Calculated properties

When Al₄GaNAs₄ (I4̄, no. 82) is calculated with HSE06, the theoretical E_g is 1.9 eV.
When ScAgS₂ (P4̄2₁m, no. 113) is calculated with HSE06, the theoretical E_g is 1.7 eV.
When NbCu (Cmcm, no. 63) (same cell size and shape as NbIr) is calculated with HISS+SOC, the theoretical E_g is 0.0 eV.
We ran HSE06 on Al₃GaN₄ (P6₃mc, no. 186) and found that its theoretical E_g is 4.9 eV. Experimentally, Al0.75Ga0.25N (alloy, wurtzite, P63mc) has a band gap of 5.25 eV (film, 300 K, deep-UV photoluminescence).
When NaTe (P63/mmc) is calculated with HSE06, the theoretical E_g is 1.0 eV.
We ran HSE06 on Mg2GeO4 (Imma) (+2% uniaxial strain along [001], other dimensions held) and found that its theoretical E_g is 4.9 eV. Experiment gives Mg2GeO4 (spinel, Fd-3m) an optical gap of 5.1 eV (film, spectroscopic ellipsometry).
We ran r2SCAN on Co₃Ge₂ (R3̄m, no. 166) and found that its theoretical E_g is 0.0 eV.
We ran r2SCAN+rVV10 on GeSeSO₈ (Cm, no. 8) and found that its theoretical E_g is 3.8 eV.
When FeRh₃Al₂ (P4/mmm, no. 123) (uniaxial strain ∥ [100]: +3%) is calculated with HSE06, the theoretical E_g is 0.0 eV.
We ran WC on Mg₂CoZn₃ (R3̄m, no. 166) and found that its theoretical E_g is 0.0 eV.
We ran PBEsol on Cd₃Al₂Te₆ (R3, no. 146) (same cell size and shape as Zn₃Al₂Te₆) and found that its theoretical E_g is 1.4 eV.
We ran MN15-L on Al₃P₂As (I4̄m2, no. 119) and found that its theoretical E_g is 1.9 eV.
When TlSbTe2 (R3m) is calculated with r2SCAN, the theoretical E_g is 0.5 eV.
We ran HSE06 on MgPbSn₂Te₄ (P2/m, no. 10) and found that its theoretical E_g is 0.2 eV.
When BaHOI (P6₃mc, no. 186) is calculated with PBEsol, the theoretical E_g is 3.8 eV.
When AgInSTe (I212121) is calculated with GW (G0W0 from HSE06), the theoretical E_g is 1.2 eV.